First-principles data

DFT (PBEsol) predicts that Co<sub>6</sub>Cu (space group R-3m) (-1% biaxial strain in the (0001) plane) has a V/N of 10.4 A^3/atom.
DFT (PBEsol) gives TiWSi4 (space group Amm2) (-1.2% uniaxial strain along [001]) a V/N of 13.7 A^3/atom.
MACE-MPA-0 (machine-learned potential) gives Ge-IV a V/N of 21.7 A^3/atom. In experiments on Ge (Fd-3m), the volume is 22.64 Å³/atom (298 K, diffraction).
PET-OMat-S (machine-learned potential) predicts that rock-salt SrTe (space group Fm-3m) has a V/N of 38.0 A^3/atom.
rev-vdW-DF2 gives Ga<sub>3</sub>B<sub>3</sub>N<sub>5</sub>As (space group P3m1) (at 2 GPa) a V/N of 10.0 A^3/atom.
DFT (PBE) predicts that V<sub>3</sub>Al (space group Pm-3n) has a V/N of 13.9 A^3/atom.
r2SCAN meta-GGA predicts that 4H-Si has a V/N of 20.1 A^3/atom. As measured, Si (Fd-3m) has a volume of 20.02 Å³/atom (300 K, diffraction).
r²SCAN+D4 predicts that AuIn<sub>2</sub> (space group Fm-3m) has a V/N of 23.3 A^3/atom. Measurements on AuIn2 (Fm-3m) find a volume of 22.91 Å³/atom (diffraction).
PBE+U gives Rb<sub>4</sub>CoGe<sub>2</sub>O<sub>7</sub> (space group P-1) a V/N of 20.9 A^3/atom.
DFT (PBE) gives Ta<sub>2</sub>NbAsO<sub>10</sub> (space group Amm2) (-1.5% biaxial strain in the (001) plane) a V/N of 16.0 A^3/atom.
r2SCAN meta-GGA predicts that CdZnSe<sub>2</sub> (space group P3m1) (at 4 GPa) has a V/N of 24.2 A^3/atom.
DFT (PBE) predicts that GdGaO<sub>3</sub> (space group R-3c) has a V/N of 11.6 A^3/atom.
DFT (PBE) gives Li<sub>4</sub>AgF<sub>5</sub> (space group C2/m) (+0.75% biaxial strain in the (001) plane) a V/N of 10.6 A^3/atom.
MACE-MPA-0+D3(BJ) (machine-learned potential) gives antiperovskite Ti<sub>3</sub>AlN a V/N of 13.6 A^3/atom.
DFT (PBEsol) predicts that tetragonal BaTiO<sub>3</sub> (space group P4mm) has a V/N of 12.8 A^3/atom. Experiment gives it a volume of 12.85 Å³/atom (diffraction).
vdW-DF-cx predicts that K2TaBiO6 (space group P4/mmm) (at 4 GPa) has a V/N of 13.7 A^3/atom.
SevenNet-l3i5 (machine-learned potential) predicts that SiZrO<sub>4</sub> (space group Cmmm) has a V/N of 10.7 A^3/atom. In the lab, SiZrO4 (I41/amd) shows a volume of 10.94 Å³/atom (diffraction).
PET-OMat-S (machine-learned potential) predicts that Ti<sub>2</sub>TaW<sub>3</sub> (space group P3m1) (+1.6% biaxial strain in the (0001) plane) has a V/N of 16.8 A^3/atom.
MACE-MPA-0 (machine-learned potential) predicts that AlPO<sub>4</sub> (space group I-4) has a V/N of 16.4 A^3/atom. Measurements on AlPO4 (P3221) find a volume of 12.88 Å³/atom (298 K, diffraction).
EAM (force field) gives Fe<sub>3</sub>Co<sub>2</sub>Pd (space group Cmmm) (remark: doubtful: it relaxed to a cell whose proportions differ from the given one's by over 8%) a V/N of 11.9 A^3/atom.
r2SCAN meta-GGA predicts that Hf<sub>2</sub>Rh (space group I4/mcm) (+2% biaxial strain in the (100) plane) has a V/N of 19.6 A^3/atom.
DFT (PBEsol) gives HfCoNiSi<sub>2</sub> (space group I-4m2) a V/N of 13.1 A^3/atom.
PET-OMat-S (machine-learned potential) predicts that BaSrTi2O6 (space group P4/mmm) (-0.5% uniaxial strain along [001]) has a V/N of 12.7 A^3/atom.
DFT (PBEsol) predicts that tetragonal perovskite PbTiO<sub>3</sub> has a V/N of 12.6 A^3/atom. In the lab, it shows a volume of 12.66 Å³/atom (90 K, diffraction).
CHGNet 0.3.0 (machine-learned potential) gives Ni<sub>3</sub>In<sub>2</sub>Bi<sub>2</sub> (space group C2/m) (+3% biaxial strain in the (100) plane) a V/N of 20.1 A^3/atom.
PET-OMat-S (machine-learned potential) predicts that T′-La<sub>2</sub>CuO<sub>4</sub> (+2.4% uniaxial strain along [110]) has a V/N of 14.8 A^3/atom. Measurements on unstrained La2CuO4 (Cmce) find a volume of 13.63 Å³/atom (diffraction).
DFT (PBE) predicts that ε-Ag3Sn (space group Pmmn) (+1.5% biaxial strain in the (001) plane) has a V/N of 19.7 A^3/atom. In experiments on unstrained Ag3Sn (Pmmn), the volume is 18.49 Å³/atom (diffraction).
PET-OMat-S (machine-learned potential) gives rock-salt GeSe (space group Fm-3m) a V/N of 22.8 A^3/atom. In the lab, GeSe (Pnma) shows a volume of 22.91 Å³/atom (diffraction).
GFN1-xTB (tight binding) predicts that Ti8C5 (space group R-3m) (-0.75% biaxial strain in the (0001) plane) has a V/N of 11.8 A^3/atom.
DFT (PBE) predicts that Zn<sub>5</sub>S<sub>3</sub>Te<sub>2</sub> (space group I-4m2) has a V/N of 23.6 A^3/atom.
DFT-LDA predicts that GeBi<sub>4</sub>Te<sub>7</sub> (space group P-3m1) (-1.5% biaxial strain in the (0001) plane) has a V/N of 31.1 A^3/atom.
DFT (PBEsol) gives Ga<sub>6</sub>PAs<sub>5</sub> (space group P3m1) (+1.2% biaxial strain in the (10-10) plane) a V/N of 22.6 A^3/atom.